formula & symmetry & case & method & remark & volume [Å³/atom] & expt. \\
\hline
LaHfNbO6 & P-31c & +0.5% biaxial strain in the (0001) plane & DFT-PBEsol & - & 14.1 & - \\
monoclinic Zr$_{2}$WTaC$_{4}$ & P2/m & - & DFT-r2SCAN & - & 11.7 & - \\
Sn3TeSeI2 & Cm & - & DFT (LDA) & - & 33.5 & - \\
CrB-type CoY & - & - & DFT-PBEsol & - & 19.6 & - \\
orthorhombic Ni$_{3}$Cu$_{3}$Pt$_{2}$ & Fmmm & - & DFT-HSE06 & doubtful & 12.8 & - \\
BaAuSn & P-6m2 & - & WC & - & 29.1 & - \\
monoclinic PbSn$_{4}$GeSi$_{2}$ & Cm & - & DFT-PBEsol & - & 29.6 & - \\
monoclinic Al$_{4}$Ga$_{4}$P$_{3}$As$_{5}$ & Cm & - & DFT-r2SCAN & - & 21.9 & - \\
KNa3Cu2As2 & Pm & - & DFT-HSE06 & - & 23.1 & - \\
hexagonal Ni$_{2}$SrGe & P6$_{3}$/mmc & - & MACE-MPA-0 (machine-learned potential) & - & 19.9 & - \\
corundum-type indium oxide & - & - & DFT-r2SCAN & - & 12.8 & volume 12.61 Å³/atom (diffraction) \\
hexagonal RuGe$_{2}$Al$_{6}$ & P-62m & - & TM & - & 16.0 & - \\
CaGeO3 perovskite & Pnma & +0.5% uniaxial strain along [001] & SevenNet-l3i5 (machine-learned potential) & - & 10.8 & unstrained CaGeO3 (Pnma): volume 10.32 Å³/atom (diffraction) \\
cubic Cu$_{4}$HfMg & F-43m & - & DFT-HSE06 & - & 14.6 & - \\
ZrSiO4 & I41/amd & - & DFT-r2SCAN & - & 11.0 & volume 10.93 Å³/atom (diffraction) \\
Cd3HgTe4 & R3m & at 0.5 GPa & DFT-r2SCAN & - & 34.9 & - \\
ScTi4Cu & P4/mmm & - & r2SCAN+SOC & - & 17.5 & - \\
RbAlBr6 & P1 & - & DFT-PBEsol & - & 38.1 & - \\
RbIn4I5 & I4/m & +1.5% biaxial strain in the (001) plane & r2SCAN+rVV10 & - & 43.6 & - \\
Cr2NiPtN & P4/mmm & - & BEEF-vdW & doubtful & 11.7 & - \\
monoclinic In$_{2}$Al$_{2}$AsSb$_{3}$ & C2 & - & DFT-r2SCAN & - & 30.3 & - \\
cubic TiZrBa$_{2}$O$_{6}$ & Fm-3m & +1.5% [111] uniaxial strain & rigid-ion Morse (force field) & - & 13.8 & - \\
Sc₂Pd₄ZnGa & No. 123 & - & MACE-MPA-0 (machine-learned potential) & - & 16.3 & - \\
cubic BiSnCu & F-43m & under 3 GPa pressure & SG4 & - & 22.7 & - \\
monoclinic Zn$_{2}$CdMgBa$_{2}$Se$_{6}$ & C2/m & - & PET-MAD-S 1.6 (machine-learned potential) & - & 25.7 & - \\
SrPbHf2O6 & Imm2 & +1% uniaxial strain along [001] & MACE-MPA-0 (machine-learned potential) & - & 14.2 & - \\
orthorhombic HgCaSrF$_{6}$ & Imm2 & - & DFT (LDA) & - & 13.9 & - \\
CsRb2MgBr5 & Immm & - & mBEEF & - & 38.2 & - \\
cubic Mg$_{3}$CaTe$_{4}$ & Pm-3m & - & optB88-vdW & - & 28.7 & - \\
Ti3Ni2Ga & P4/mmm & - & DFT-PBEsol & - & 13.8 & - \\
orthorhombic Al$_{4}$GaPAs$_{4}$ & Imm2 & under 3 GPa pressure & PET-MAD-S 1.6 (machine-learned potential) & - & 21.5 & - \\
orthorhombic InCaCl$_{3}$ & Cmcm & - & DFT (LDA) & - & 25.5 & - \\